Simulation summary

Q: What does PBEsol give for AgGaGeS4 (AGGS) (I-4) (remark: without LO-TO splitting)?
A: The top zone-centre optical mode is 381 cm-1.

Task: estimate the BEEF-vdW result for BeCu2Br4 (I-42m).
Answer: me* 0.29 mₑ

Q: What does PET-OMAD-S (machine-learned potential) give for PbMg4Te2SSe2 (Cm)?
A: The bulk elastic modulus is 53 GPa.

Task: estimate the PBEsol result for MnCo2Ni2 (C2/m).
Answer: total magnetic moment per atom 1.16 Bohr magnetons per atom

Q: What does PBEsol give for Cd3ZnHgSe3Te2 (Cm)?
A: The atomic volume is 29.2 Å³/atom.

Task: estimate the r2SCAN result for CuGaI4 (I-4) (at 0.5 GPa).
Answer: atomic volume 36.1 Å³/atom
When CuGaI4 (I-4) at ambient pressure is measured, the volume is 35.91 Å³/atom (diffraction).

Q: What does r2SCAN give for Rb2HfIBr5 (I4mm) (+0.75% shear, axes [110] and [001])?
A: The elastic strain energy is 0.052 meV per atom and the shearing stress is 0.062 GPa.

Q: What does HSE06+D3(BJ) give for TiSSe (P-3m1)?
A: The computed energy gap is 0.00 eV.